Computed values

Task: estimate the r2SCAN+D3(BJ) result for Cu$_2$TeBr$_6$ in R-3 (ε_[1-100] = +1.2%, uniaxial) (remark: without LO-TO splitting).
Answer: highest Γ-point phonon frequency 206 cm-1

Q: What does r²SCAN give for Zn$_4$AuCu in P4/mmm?
A: The ρλ along the c-axis is 14.98 10⁻¹⁶ Ω m².

Q: What does HSE06 give for Ge4SnSSe4 in R3m (+0.75% uniaxial strain along [1-100])?
A: The computed E$_{gap}$ is 0.58 eV.

Q: What does r2SCAN+D4 give for zinc-blende SiC (+2.25% [110]/[001] shear strain)?
A: The softest optical mode frequency at q = 0 (negative if unstable) is 788.4 cm-1, the mean high-frequency relative permittivity is 6.510 and the zero-frequency electronic refractive index (directional average) is 2.551.
Experiment gives unstrained SiC (3C, F-43m) an electronic permittivity of 6.52 (300 K). Experiment gives unstrained SiC (beta, F-43m) a refractive index of 2.66 (at 568 nm).

Q: What does PBEsol give for BaCuAs2 in Cmcm?
A: The computed E$_{gap}$ is 0.00 eV.

Task: estimate the MACE-MPA-0 (machine-learned potential) result for MoW$_2$H$_3$ in Cmcm.
Answer: atomic volume 8.9 Å³/atom

Q: What does PBEsol give for Ti2CrMn2Fe in C2/m?
A: The atomic volume is 12.4 Å³/atom.

Q: What does PBEsol give for CuInTeS in Cc?
A: The transverse elastic wave velocity in the polycrystal is 2.028 km s⁻¹ and the Debye temperature Θ$_D$ from the average sound velocity is 232.2 K.

Task: estimate the r2SCAN+D3(BJ)-ATM result for LiNbO$_2$ in P6$_3$/mmc (ε_[11-20] = -1%, uniaxial).
Answer: strain energy 1.273 meV atom⁻¹ and applied uniaxial stress (σ > 0 for tension) -4.348 GPa

Q: What does HISS give for Cu$_3$AlS$_4$ in I-42m (ε_[001] = +1.5%, uniaxial)?
A: The electronic density of states near the Fermi level (within about 0.2 eV) is 0.542 states/eV per atom.

Task: estimate the PBEsol result for Sr$_3$P$_2$ in C2/m.
Answer: Debye temperature Θ$_D$ from the average sound velocity 238.0 K

Q: What does LDA give for Ti$_4$Ru in R-3m?
A: The atomic volume is 14.9 Å³/atom.

Task: estimate the HISS result for TaIrTiAl in F-43m (remark: not the ground state).
Answer: total magnetic moment per atom 0.75 μB per atom

Q: What does HSE06 give for B$_2$AsSb in R3m ((0001)-plane biaxial strain: +0.8%)?
A: The computed E$_{gap}$ is 1.33 eV.

Q: What does PET-OMat-S (machine-learned potential) give for Cd$_3$ZnSe$_4$ in Amm2 (+1.2% [010]/[100] shear strain)?
A: The strain energy is 0.147 meV atom⁻¹ and the τ is 0.133 GPa.

Task: estimate the LDA (VWN) result for Sc$_4$AgAl$_3$ in I4/mmm.
Answer: computed E$_{gap}$ 0.00 eV

Task: estimate the PET-OMat-S (machine-learned potential) result for CdInAsTe in R3m.
Answer: elastic modulus C$_{44}$ 13.83 GPa, isotropic Poisson ratio (VRH) 0.315, polycrystalline longitudinal elastic wave velocity v$_l$ 3.381 km s⁻¹, transverse elastic wave velocity in the polycrystal 1.756 km s⁻¹ and Debye temperature Θ$_D$ from the average sound velocity 182.6 K

Task: estimate the PBEsol result for Co$_2$C in Pnnm.
Answer: atomic volume 8.8 Å³/atom
Experimentally, it has a volume of 9.38 Å³/atom (diffraction).

Q: What does PBEsol give for CsNbS$_2$ in P-6m2?
A: The incompressibility is 76 GPa.

Q: What does HSE06 give for Y$_4$Sn$_3$Ge in Cm?
A: The formation enthalpy is -0.88 eV per atom.

Task: estimate the r²SCAN result for Mo$_3$WO$_{12}$ in P1 ((001)-plane biaxial strain: -3%).
Answer: atomic volume 12.7 Å³/atom

Task: estimate the PBEsol result for GeSi$_5$C$_2$ in Amm2 (with the lattice vectors of SnSi$_5$C$_2$).
Answer: electronic density of states near the Fermi level (within about 0.2 eV) 0.217 states/eV per atom

Q: What does r²SCAN give for CsCl-type RbI?
A: The calculated density is 4.048 g/cc, the average distance from each atom to its closest neighbor is 3.839 Å, the a is 4.433 Å and the minimum pair distance r$_{min}$ around Rb sites is 3.839 Å.
In the lab, RbI (Fm-3m) shows a density of 3.577 g/cm³ (single crystal, 240 K).

Q: What does PBEsol give for RbKO in P4$_2$/mmc?
A: The formation enthalpy is -1.03 eV per atom.

Task: estimate the PET-OMat-S (machine-learned potential) result for AgPtAs in F-43m.
Answer: elastic modulus C$_{11}$ 116.9 GPa, elastic modulus C$_{12}$ 114.4 GPa and elastic modulus C$_{44}$ -12.22 GPa

Q: What does HSE06+D3(BJ) give for SiS in Cmc2$_1$ ((010)-plane biaxial strain: +3%) (remark: without LO-TO splitting)?
A: The highest Γ-point phonon frequency is 589 cm-1.

Q: What does HSE06 give for Ca4N2ClI in P-6m2 (-1% uniaxial strain along [11-20])?
A: The softest optical mode frequency at q = 0 (negative if unstable) is 59.90 cm-1.

Task: estimate the PBEsol result for Ni$_2$SnIn in P4/mmm.
Answer: Debye temperature Θ$_D$ from the average sound velocity 254.6 K

Task: estimate the SevenNet-l3i5+D3(BJ) (machine-learned potential) result for RbK₃Zn₂As₂H₂ in #6 (uniaxial strain ∥ [001]: -2.4%).
Answer: atomic volume 25.0 Å³/atom

Task: estimate the r2SCAN+rVV10 result for PdNb$_2$Te$_6$ in C2/m.
Answer: calculated density 7.151 g/cc, average distance from each atom to its closest neighbor 2.718 Å, a 13.74 Å, length of lattice vector b 3.574 Å, c lattice constant 11.25 Å and angle β between the conventional lattice vectors a and c 117.3 deg

Q: What does SevenNet-l3i5 (machine-learned potential) give for BaZnTe₂O₇ in No. 40?
A: The atomic volume is 14.9 Å³/atom.
When it is measured, the volume is 14.12 Å³/atom (296 K, diffraction).

Q: What does LDA give for In$_2$Se in P-3m1?
A: The softest optical mode frequency at q = 0 (negative if unstable) is 94.56 cm-1.